DFT results

| Compound | Space group | System | Functional | Cell volume per atom [Å³ per atom] | lab value |
|---|---|---|---|---|---|
| BYNO (Ba2YNbO6) | Fm-3m, cubic | biaxially strained by -1% in the (111) plane | rev-vdW-DF2 | 15.2 | unstrained Ba2YNbO6 (Fm-3m): volume = 14.99 Å³/atom (diffraction) |
| Co2Ni3Si10 | Immm, orthorhombic | biaxially strained by -1% in the (001) plane | PET-OMat-S (machine-learned potential) | 12.9 | - |
| CdI2-type vanadium ditelluride | - | - | DFT (PBEsol) | 23.7 | VTe2 (C2/m): volume = 24.47 Å³/atom (diffraction) |
| dolomite-type MgCdC2O6 | - | - | DFT (PBE) | 10.7 | volume = 10.30 Å³/atom (diffraction) |